{"formula": "NiAs-type PtSn", "case": "under 4 GPa pressure", "xc": "optB88-vdW", "remark": "without LO-TO splitting", "ω_max(Γ) [cm⁻¹]": 181}
{"formula": "B2 MgAg", "sg": "Pm-3m", "xc": "PET-OMat-S (machine-learned potential)", "bulk modulus [GPa]": 62, "experimental value": "bulk modulus 66.2 GPa (beta', single crystal, 250 K, from single-crystal elastic constants)"}
{"formula": "zincblende CdTe", "sg": "F-43m, cubic", "case": "(001) plane strained biaxially by +1%", "xc": "DFT-PBEsol", "GH [GPa]": 14.10, "E_VRH [GPa]": 37.86, "strain-induced change in total energy [meV/atom]": 0.762, "direction-averaged in-plane stress σip (positive for tension) [GPa]": 0.387, "Hill-averaged Poisson ratio": 0.343, "experimental value": "unstrained CdTe (F-43m): shear modulus 14.2 GPa; unstrained CdTe (cubic, F-43m): Young's modulus 36.52 GPa; unstrained CdTe (zincblende, F-43m): Poisson's ratio 0.41"}
{"formula": "Mg3NF3", "sg": "Pm-3m", "case": "+1.2% biaxial strain in the (111) plane", "xc": "DFT (LDA)", "calculated smallest valence-to-conduction band gap at the same k-point [eV]": 3.660}
{"formula": "wurtzite AlN", "xc": "PBEsol on HSE06 bands + spin-orbit coupling", "basal-plane hole mobility at room temperature [cm²/Vs]": 26.92, "hole mobility parallel to c at room temperature [cm²/Vs]": 154.2, "average μh in the strain plane at room temperature [cm²/Vs]": 26.92, "μh (300 K, perpendicular to the strained plane) [cm²/Vs]": 154.2, "experimental value": "hole mobility 14 cm²/(V s) (298 K), hole mobility 14 cm²/(V s) (wurtzite, 300 K, intrinsic)"}
{"formula": "bcc Au", "xc": "DFT-PBEsol", "volume [Å3/atom]": 17, "experimental value": "Au (Fm-3m): volume 16.88 Å³/atom (293 K, diffraction)"}
{"formula": "tetragonal Ru3Mo", "sg": "P4/mmm, tetragonal", "case": "at the lattice parameters of W3Mo", "xc": "CHGNet 0.3.0 (machine-learned potential)", "GH [GPa]": 14.35, "E_VRH [GPa]": 41.96, "elastic modulus C11 [GPa]": 218.3, "elastic modulus C12 [GPa]": 154.1, "elastic modulus C13 [GPa]": 185.3, "elastic modulus C33 [GPa]": 192.9}
{"formula": "3R-ScCuO2", "xc": "DFT-PBEsol", "E_f [eV/atom]": -2.4}